Simulation summary

compound, symmetry, case, functional, result, measured
tetragonal Ti2VCo6Ge3, #139, -, r²SCAN, formation energy -0.4 eV/atom, -
hexagonal CuTaS2, #186, -, HSE, calculated direct band gap 1.54 eV, -
orthorhombic Li2SiO3, #20, -, "r2SCAN, static, by perturbation theory", static Kurtz–Perry coefficient d_KP 0.22 pm/V; max. static d_eff (all polarizations parallel) 0.30 pm/V, -
rhombohedral NaLi2Zn3P3, #160, -, HSE, calculated direct band gap 2.04 eV, -
hexagonal Ta3W2Si3C, #193, -, r²SCAN, magnetic moment per atom 0.0 μ_B/atom, -
monoclinic K2PdBr2Cl2, #5, -, an optimally tuned hybrid with spin-orbit coupling, calculated VBM–CBM gap 5.0 eV, -
cubic CsRbPd2Cl6, #225, -, r²SCAN, V/N 25 A^3/atom, -
orthorhombic Cs2MgBr4, #62, -, HSEsol, calculated direct band gap 5.39 eV; ρ_calc 3.68 g/cm³; ΔE vs. competing phases 16 meV/atom, -
monoclinic Ta2O3Cl4, #12, -, r2SCAN+rVV10, V/N 21 A^3/atom, -
tetragonal FePO4, #82, -, "PET-OMat, Reuss's bound at 300 K (on a structure that the potential relaxed and DFT didn't)", bulk modulus in the Reuss approximation at 300 K computed with a machine-learned force field 17 GPa, FePO4 (P3121): bulk modulus 24.2 GPa (high-pressure neutron powder diffraction)
tetragonal Mg2Mn4As3, #129, -, r²SCAN, ρ_calc 5.37 g/cm³; ΔE vs. competing phases 50 meV/atom; cohesive energy E_c 3.22 eV/atom; electronic density of states at the Fermi level N(E_F) 0.29 per eV per atom, -
triclinic NaNO3, #2, -, "r2SCAN, harmonic", "lowest zone-centre optical mode frequency calculated with r2SCAN (negative if imaginary) 38 cm^-1; highest optical phonon frequency at the Gamma point calculated with r2SCAN without LO/TO splitting 1424 cm^-1; lowest r2SCAN phonon frequency at zone-boundary points q = G/2 (negative if imaginary) -23 cm^-1; frequency of the most unstable phonon mode from r2SCAN (negative, or 0 if all modes are stable) -23 cm^-1; upper limit of the r2SCAN phonon spectrum 1501 cm^-1", "NaNO3 (R-3c): highest zone-centre phonon 1384 cm⁻¹ (powder, film, micro-Raman)"
Cs2C12(C2O4), P-1, -, r2SCAN+rVV10, ρ_calc 2.75 g/cm³; ΔE vs. competing phases 99 meV/atom; cohesive energy E_c 6.63 eV/atom, -
tetragonal LaMn2B2, #139, -, r²SCAN, ρ_calc 6.17 g/cm³; cohesive energy E_c 4.83 eV/atom; electronic density of states at the Fermi level N(E_F) 0.42 per eV per atom, -
SrMg2Rh3, P6/mmm, -, r²SCAN, ρ_calc 6.56 g/cm³; ΔE vs. competing phases 117 meV/atom; cohesive energy E_c 3.86 eV/atom; electronic density of states at the Fermi level N(E_F) 0.67 per eV per atom, -
orthorhombic As2O3, #43, "gap: HSE06, wavelength: 589, thickness: 500", r2SCAN+D4, calculated Kane parameter E_p for the transition across the lowest direct bandgap 0.18 eV, -
orthorhombic Cu3BS3, #36, -, r2SCANh, calculated direct band gap 2.10 eV; ρ_calc 4.87 g/cm³; ΔE vs. competing phases 116 meV/atom, -
Cs2RbTlBr6, Fm-3m, -, HSEsol, calculated VBM–CBM gap 2.8 eV, -
CaZrSi2O7, C2, -, GGA-PBE, V/N 13 A^3/atom, volume 12.38 Å³/atom (diffraction)
Ga2SnBr8, C2/m, -, HSE, calculated VBM–CBM gap 3.4 eV, -
cubic K2TlSb, #225, -, r2SCAN+rVV10, calculated VBM–CBM gap 1.0 eV, -
CuNi(CN2)2, P21/c, -, r2SCAN+rVV10, ρ_calc 4.24 g/cm³; ΔE vs. competing phases 172 meV/atom; cohesive energy E_c 5.31 eV/atom; electronic density of states at the Fermi level N(E_F) 0.04 per eV per atom, -
monoclinic AgWF8, #11, -, r2SCAN+U, formation energy -2.3 eV/atom, -
trirutile-type Bi2MgO6, -, -, r²SCAN, average discharge voltage to a 1.5 V cutoff vs. Li metal 2.31 V; capacity for lithium uptake on discharge to 1.5 V 498 mAh/g; volume change on Li uptake down to 1.5 V 84 %, -